First-principles data

* CaMg5As4 [P-3m1, No. 164]: DFT-PBEsol ΘD (elastic) 351.1 K
* In5AsSb4 [Cm]: PET-MAD-S 1.6+D3(BJ) (machine-learned potential) ΘD (elastic) 200.0 K
* SrSc2Te4 [P2/m, No. 10]: SevenNet-0 (machine-learned potential) ΘD (elastic) 177.7 K
* strontium disilicide (SrSi2) [R-3m, No. 166]: DFT-PBEsol ΘD (elastic) 387.1 K [experimental value: SrSi2 (P4332): Debye temperature = 380 K (polycrystal, from elastic constants, quoted from Hashimoto et al.)]
* Ni5Sn [Cmmm, No. 65]: DFT-PBEsol ΘD (elastic) 406.5 K
* Ga2AlB3N2Sb4 [Cm, No. 8]: DFT (r2SCAN) ΘD (elastic) 352.7 K
* Cd2AlAsN4 [Pmn2_1, No. 31]: DFT-PBEsol ΘD (elastic) 467.6 K
* CoGaS [Pmn2_1, No. 31]: DFT-PBEsol ΘD (elastic) 459.1 K
* Rb5LiO6 [Imm2]: MACE-MPA-0 (machine-learned potential) ΘD (elastic) 157.2 K
* ZrSnSe2Te2 [C2/m]: DFT-PBEsol ΘD (elastic) 181.8 K
* Na3AuI2 [I4/mmm, No. 139]: HISS+SOC ΘD (elastic) 145.7 K
* Mg2Zn4Se5Te [P3m1, No. 156]: DFT-PBEsol ΘD (elastic) 239.4 K
* Ga2AlP2As [Cm, No. 8]: GFN1-xTB (tight binding) ΘD (elastic) 355.9 K
* BaCaCuIn [R3m, No. 160]: DFT-PBEsol ΘD (elastic) 156.8 K
* Ti2CuPb [P4/mmm, No. 123]: HSE12s ΘD (elastic) 323.4 K
* CaRhZn2 [R3m]: DFT-PBEsol ΘD (elastic) 253.1 K